First-principles data

1. Rb2PdBiAs (Ama2): r2SCAN mean atomic volume 35 Å³/atom
2. Al₃Cu₂NiLu₃ (P6̄2m, #189): r2SCAN mean atomic volume 18 Å³/atom
3. CaBeCdP2 (P21/m): PBE mean atomic volume 19 Å³/atom
4. SnCdBa (P6̄2m, #189): r2SCAN mean atomic volume 33 Å³/atom
5. TiVGaN (P-3m1): r2SCAN mean atomic volume 12 Å³/atom
6. SnGaCuS₄ (Imma, #74): r2SCAN mean atomic volume 19 Å³/atom
7. ZnAl2S4 (I-42m): r2SCAN mean atomic volume 21 Å³/atom [experiment: ZnAl2S4 (Fd-3m): volume 17.88 Å³/atom (diffraction)]
8. Ba3Lu2O5Cl2 (I4/mmm): HSE06+D3 mean atomic volume 19 Å³/atom
9. MnLaO₃ (Pm3̄m, #221): r2SCAN mean atomic volume 12 Å³/atom [experiment: MnLaO3 (Pnma): volume 12.24 Å³/atom (diffraction)]
10. V₃Fe₃O₈ (R3̄m, #166): r2SCAN mean atomic volume 11 Å³/atom
11. CsCl-type TlBr: vdW-DF-cx mean atomic volume 30 Å³/atom [experiment: volume 31.52 Å³/atom (diffraction)]
12. ThGeTe (P4/nmm, #129): PBE mean atomic volume 28 Å³/atom
13. LiI₇O₁₈ (P3, #143): r2SCAN+rVV10 mean atomic volume 15 Å³/atom
14. AuCsO (Cmcm, #63): r2SCAN mean atomic volume 31 Å³/atom [experiment: AuCsO (I4/mmm): volume 26.54 Å³/atom (diffraction)]
15. Mn4Co8Sn3Sb (Pm-3m): r2SCAN mean atomic volume 13 Å³/atom
16. CrTa₄B₃ (I4/mcm, #140): r2SCAN mean atomic volume 12 Å³/atom